DFT results

## F4MoN2 in No. 2
rVV10 results
lowest optical phonon at the zone centre (negative if imaginary): 28.13 cm⁻¹

## Cu3Ge (copper germanide) in No. 221
GGA-PBEsol results
bulk modulus: 152 GPa

## HfV3 in No. 225
r²SCAN+SOC results
volume: 15.3 Å³ per atom

## YBrCl2 in P1
r²SCAN+D3(BJ) results
lattice constant a: 6.575 Å
lattice constant b: 6.886 Å
lattice constant c: 6.918 Å
density: 3.110 g/cm³
mean distance to the nearest neighbour: 2.679 Å
mean distance from Y to its 6 nearest neighbours: 2.694 Å

## GeSY2 in No. 166
GGA-PBEsol results
energy of formation: -1.56 eV per atom

## AgLaSe2 in No. 10
GGA-PBEsol results
lowest optical phonon at the zone centre (negative if imaginary): 56.92 cm⁻¹

## CuHSe in No. 2
rVV10 results
density of states within about 0.2 eV of the Fermi level: 0.681 states/eV per atom

## CaMg3N4Rh4 in No. 139
r²SCAN+D3(BJ)-ATM results
density of states within about 0.4 eV of the Fermi level: 0.478 states/eV per atom
energy of mixing from CaRhN and MgRhN in the P4/mmm structure: 48.98 meV/atom

## θ-MnN in I4/mmm, +2.4% biaxial strain in the (001) plane
PBEsol+DMFT results
largest lasting moment of a d shell in the paramagnet: 3.781 μB
largest instantaneous moment of a d shell: 3.945 μB

## In5GaAsP3Sb2 in P1
HISS results
volume: 27.5 Å³ per atom

## Mo3Al5 in Cmmm
MS2 results
calculated band gap: 0.00 eV

## S (sulfur) in No. 67, 0.5 GPa
DFT-LDA results
volume: 21.0 Å³ per atom
experiment: S (Fddd) at ambient pressure: volume 25.78 Å³/atom (diffraction)

## CdMg2Se5Zn2 in No. 119
PBEsol+D3(BJ) results
remark: doubtful: it includes the strain energy of another functional's geometry
energy of formation: -0.78 eV per atom

## CuGa2Ni in No. 119
HSE results
elastic Debye temperature: 313.3 K

## CaP2Zn2 in No. 164, +1.5% [11-20] uniaxial strain
TASK results
calculated band gap: 1.42 eV

## CdO5Zn4 in No. 160, biaxial ε∥ = +2%, (0001) plane
MACE-MPA-0 (machine-learned potential) results
energy relative to the unstrained cell: 6.083 meV/atom
mean in-plane stress, positive in tension: 3.617 GPa

## Ni4ScZn in No. 216
HISS results
calculated band gap: 0.00 eV

## AuCu2In in No. 119
HSE results
density of states within about 0.2 eV of the Fermi level: 0.258 states/eV per atom
mean Fermi velocity: 12.38 10⁵ m/s

## Ti2ZnAl3 in R-3m
HSE results
volume: 15.5 Å³ per atom

## AsRb in No. 63
DFT-LDA results
calculated band gap: 0.00 eV

## Cu2V in No. 71
HISS results
calculated band gap: 0.00 eV

## tetragonal barium titanate in No. 99, biaxial ε∥ = -0.8%, (110) plane
GGA-PBEsol results
volume: 12.5 Å³ per atom
experiment: unstrained BaTiO3 (P4mm): volume 12.86 Å³/atom (diffraction)

## TiWZn4 in No. 216
MACE-MPA-0 (machine-learned potential) results
shear modulus (Hill average): 78.52 GPa
Young's modulus (Hill average): 205.3 GPa
elastic constant C11: 300.2 GPa
elastic constant C12: 116.0 GPa
elastic constant C44: 70.56 GPa
Poisson's ratio (Hill average): 0.307

## Cs2F4Sr in No. 139, 4 GPa
HSE results
lattice constant a: 4.612 Å
lattice constant c: 14.52 Å
density: 4.619 g/cm³
mean distance to the nearest neighbour: 2.447 Å
shortest distance from F to its first shell of neighbours: 2.306 Å
longest distance from F to its first shell of neighbours: 2.367 Å

## CuNb8 in No. 139
PET-OMat-S (machine-learned potential) results
volume: 17.7 Å³ per atom

## Bi2Mg2NaRb in No. 99
SG4 results
energy of formation: -0.40 eV per atom

## I5LiSn2 in No. 5, ε = +2% along [100], all other strain components zero
r²SCAN results
energy relative to the unstrained cell: 0.992 meV/atom
uniaxial stress, positive in tension: 0.384 GPa

## cadmium germanium phosphide chalcopyrite, biaxial ε∥ = -2%, (110) plane
HSE results
calculated smallest direct gap: 1.805 eV
energy relative to the unstrained cell: 8.324 meV/atom
mean in-plane stress, positive in tension: -2.994 GPa
experiment: unstrained CdGeP2 (I-42d): band gap 1.8 eV (0 K)

## Al2BaMgPd2 in No. 164
HISS+SOC results
calculated band gap: 0.00 eV

## CrB (chromium monoboride) in No. 62
GGA-PBEsol results
density of states within about 0.2 eV of the Fermi level: 0.828 states/eV per atom

## ZrS in P4/nmm
HSE results
energy of formation: -1.62 eV per atom

## IBr3 in P-1
HSE06+D3 results
volume: 38.6 Å³ per atom